Calculated properties

Compound; Symmetry; System; Method; Remark; Result; observed
Zr5AsSb3; P63/mcm, hexagonal; -; DFT (r2SCAN); -; density of electronic states g(E) within roughly 0.4 eV on either side of the Fermi level 0.497 states/eV per atom; -
Sc4In4AlGaN10; Pm; -; DFT-PBEsol; -; "density 6.457 g/cm³; mean nearest-neighbour distance 2.211 Å; lattice parameter along the a axis 5.520 Å; b-axis length 3.186 Å; c 12.94 Å; lattice parameter β (conventional cell) 98.18 °"; -
NiSi2(111); Fm-3m, cubic; 18.7 Å film; DFT-PBEsol; -; work function Φ 4.57 eV; NiSi2 (Fm-3m): work function 5.03 eV
rhombohedral BaTiO3; -; Fe_Ti center, 1 in 7; DFT-PBE; -; "computed largest energy gap near the Fermi level 0.838 eV; computed energy gap between occupied and unoccupied states 0.000 eV"; BaTiO3 (perovskite): band gap 3.2 eV (approximate, undoped)
Mg3SSe2; P3m1; (11-20) surface, 6.2 Å film; DFT-PBE; -; E_vac − E_VBM 5.92 eV; -
YB6; Pm-3m; neutral C interstitial, 28-atom cell, B-rich; DFT-PBE; doubtful: it includes the strain energy of another functional's geometry; formation energy E_f 3.61 eV; -
Al6P2NAs3; P31m; -; DFT (r2SCAN); -; "density 3.298 g/cm³; mean nearest-neighbour distance 2.199 Å; lattice parameter along the a axis 6.574 Å; c 6.225 Å; average distance d_avg from P to the 4 nearest atoms 2.424 Å; average distance d_avg from N to the 4 nearest atoms 1.968 Å"; -
ScSbSe2Te; R3m, rhombohedral; -; DFT (LDA); -; computed energy gap 0.48 eV; -
NbWS4; Cm, monoclinic; -; PET-OMat-S (machine-learned potential); doubtful: it includes the strain energy of another functional's geometry; formation energy per atom -0.91 eV atom⁻¹; -
Ru3Ga(0001); P63/mmc, hexagonal; 6.5 Å film; DFT (LDA); -; magnetization M 0.00 μB/atom; -
TaWMoS6; Cm, monoclinic; nanosheet, 2 layers; rVV10; -; cleavage energy E_cl 0.50 J/m²; -
SrCaSi4; P2/c; -; DFT (r2SCAN); -; formation energy per atom -0.40 eV atom⁻¹; -
CoGa2(001); P4/mmm, tetragonal; 22.8 Å film; DFT (r2SCAN); -; density of electronic states g(E) within roughly 0.2 eV on either side of the Fermi level 0.437 states/eV per atom; -
HfNb2CN2; Immm, orthorhombic; -; PET-OMat-S (machine-learned potential); -; formation energy per atom -1.09 eV atom⁻¹; -
BeGeAs2(11-20); R3m, rhombohedral; 7.6 Å film; DFT-PBEsol; -; γ_surf 0.84 J/m²; -
GaAlO3; R-3; (0001) surface, 13.4 Å film; PBE0@PBE; -; E_vac − E_VBM 8.22 eV; -
Si4H; -; sheet, with Br for the outermost H; DFT-PBEsol; -; "mean nearest-neighbour distance 2.301 Å; thickness between the outermost atoms 14.72 Å; nearest-neighbour separation between a substitutional atom and the host film 2.232 Å"; -
AlN; -; nanosheet; revTPSS; -; computed energy gap 3.15 eV; -
GaSe; -; V_Se^× center in a sheet, 36-atom cell; DFT-PBEsol; -; E_vac − E_VBM 5.52 eV; -
Pb5S3Se2(100); Imm2, orthorhombic; 6.4 Å film; DFT-PBE; -; computed energy gap 0.72 eV; -
SiGe5N8; Pm, monoclinic; V_Ge^× center (site 4 of 5), 42-atom cell, from the pure elements; r2SCAN+D3(BJ); doubtful: it includes the strain energy of another functional's geometry; formation energy E_f 9.09 eV; -
AgCu2(10-10); P-3m1, trigonal; 11.7 Å film; PBEsol+D3(BJ); -; work function Φ 4.62 eV; -
CdAl5(001); P2/m, monoclinic; 7.2 Å film; DFT-PBE; -; density of electronic states g(E) within roughly 0.2 eV on either side of the Fermi level 0.465 states/eV per atom; -
PbFe2ZrO6; R3; Ca substituting for Pb, 1 in 4; DFT-PBE; -; "lattice parameter along the a axis 5.438 Å; c 14.24 Å; mean distance between the dopant and its 6 nearest neighbours 2.420 Å; relative change in volume per atom -1.074 %"; -
Ag3Pb; Fm-3m, cubic; -; EAM (force field); doubtful: the cell and its end members may not have kept one structure; mixing enthalpy (reference states: Pb and Ag, both in space group Im-3m) 30.72 meV per atom; -
NiCu2Al; R-3m, rhombohedral; -; DFT-PBEsol; -; mean atomic volume 11.9 Å^3/atom; -
theta-Al2O3; -; V_O^× center (site 1 of 3), 30-atom cell; HSE06@PBE; -; "computed largest energy gap near the Fermi level 4.238 eV; computed energy gap between occupied and unoccupied states 4.238 eV"; undoped Al2O3 (θ, C2/m): band gap 7.4 eV
Zn4GeSiO8; P3m1; N substituting for O (site 3 of 4), 1 in 16; DFT-PBEsol; -; "lattice parameter along the a axis 5.966 Å; c 4.959 Å; mean nearest-neighbor distance d_NN of the dopant site 1.723 Å; relative change in volume per atom -0.230 %"; -
RuNbO4; Cmmm; neutral O vacancy (next to 1 Nb and 2 Ru), 24-atom cell; DFT-PBEsol; -; density of electronic states g(E) within roughly 0.4 eV on either side of the Fermi level 0.565 states/eV per atom; -
zinc-blende BP; -; -; MACE-MPA-0+D3(BJ) (machine-learned potential); -; mean atomic volume 11.3 Å^3/atom; volume 11.77 Å³/atom (diffraction)
alpha-quartz SiO2(0001); -; 5.4 Å film; rigid-ion Morse (force field); -; γ_surf 2.65 J/m²; SiO2 (quartz, P3121): mean surface energy 0.78 J/m² (powder)
Hf2ZrTiN4; I4/mmm; O substituting for N (next to 2 Hf, 2 Ti and 2 Zr), 1 in 16; DFT-PBE; -; density of electronic states g(E) within roughly 0.4 eV on either side of the Fermi level 0.370 states/eV per atom; -